formula	symmetry	system	expt.	functional	remark	result
TiSn3S8	R-3m	-	-	MACE-MPA-0 (machine-learned potential)	-	min. optical phonon freq. at Γ (imag. as negative) 53.28 1/cm
hexagonal close-packed ruthenium	-	-3.6% (11-20) biaxial strain, out-of-plane dimension fixed	-	MACE-MPA-0 (machine-learned potential)	-	energy relative to the unstrained structure 109.6 meV per atom; ⟨σ∥⟩ (tension positive) -38.39 GPa
MnSnBa2O6	P4/mmm, tetragonal	-	-	DFT-PBE	not the ground state	formation enthalpy -2.14 eV per atom
Ag2CoRu	Fm-3m, cubic	-	-	SevenNet-l3i5 (machine-learned potential)	-	formation enthalpy 0.74 eV per atom
FeB	Pnma	+2.4% uniaxial strain along [010], other dimensions held	-	DFT-PBEsol	doubtful	energy relative to the unstrained structure 5.946 meV per atom
B20 manganese monosilicide	-	-	saturation moment per atom 0.2 μB (B20, spontaneous moment per Mn; helimagnetic in zero field)	DFT-PBE	-	net magnetic moment μ 0.47 μ_B/atom
Ga2AlP3	Cmc21	+2.4% biaxial strain in the (100) plane, other dimensions held	-	DFT-PBEsol	-	hole effective mass (harmonic mean over directions) 0.281 mₑ; energy relative to the unstrained structure 14.05 meV per atom; ⟨σ∥⟩ (tension positive) 4.552 GPa
ordered CdSe0.75Te0.25	Cm, monoclinic	[010], [100] shear strain component = +2.25%	-	WC	-	hole effective mass (harmonic mean over directions) 0.129 mₑ; energy relative to the unstrained structure 0.460 meV per atom; shearing stress (τ) 0.230 GPa
ordered Mg0.5Zn0.5O	R-3m, rhombohedral	under uniaxial strain of -1% in the [11-20] direction	-	rigid-ion Morse (force field)	-	volume per atom 9.2 A^3/atom
ordered Pt2Ge0.25Si0.75	P2/m, monoclinic	-0.5% (001) biaxial strain	-	DFT-PBEsol	-	volume per atom 15.5 A^3/atom
Cr4FeCuS8	F-43m, cubic	-	-	DFT-PBE	not the ground state	formation enthalpy -0.62 eV per atom
ZrSi2N4	R3m, rhombohedral	+3.6% (0001) biaxial strain, out-of-plane dimension fixed	-	DFT-r2SCAN	-	mean clamped-ion dielectric constant 7.133; direction-averaged n(0) 2.671; birefringence (ne − no) 0.147
ordered In0.75Ga0.25N	Cm, monoclinic	-	-	MACE-MPA-0 (machine-learned potential)	-	min. optical phonon freq. at Γ (imag. as negative) 91.57 1/cm
RhZr	Pm-3m, cubic	-	volume 17.89 Å³/atom (diffraction)	SevenNet-0 (machine-learned potential)	-	volume per atom 18.1 A^3/atom
MoReSe4	-	sheet, +1.5% uniaxial strain along a shortest lattice vector	-	rev-vdW-DF2	-	calculated energy gap 0.00 eV
CdMgCl4	I-4	-	-	MACE-MPA-0 (machine-learned potential)	doubtful: it relaxed to a cell whose proportions differ from the given one's by over 8%	volume per atom 34.7 A^3/atom
BaCsI3	Pnma, orthorhombic	under uniaxial strain of -1.5% in the [001] direction	-	DFT-r2SCAN	-	volume per atom 50.5 A^3/atom
Ge2SbScS5	P3m1	-	-	PBE0	-	calculated energy gap 1.67 eV
Ag5MnV	Cm, monoclinic	-	-	PET-OMat-S (machine-learned potential)	not the ground state	volume per atom 17.1 A^3/atom
Al3Mg5	C2, monoclinic	-	-	DFT-r2SCAN	-	average DOS within approximately ±0.2 eV of the Fermi level 0.406 states/eV per atom
Hg3S2Se	P3m1, trigonal	at 3 GPa	-	Stillinger-Weber (force field)	-	volume per atom 24.9 A^3/atom
CoCuSn2	P-3m1	-1% biaxial strain in the (11-20) plane	-	DFT-r2SCAN	-	volume per atom 17.4 A^3/atom
InBNP	P3m1, trigonal	-	-	DFT-PBEsol	-	isotropic shear modulus μ (Hill approximation) 76.67 GPa; Hill Young's modulus EH 193.7 GPa; second-order elastic constant C11 251.1 GPa; second-order elastic constant C12 71.14 GPa; second-order elastic constant C13 55.57 GPa; second-order elastic constant C33 372.4 GPa
HfGeO4	P-421m	-1.2% biaxial strain in the (001) plane	-	PW91	-	conduction-band effective mass 0.46 mₑ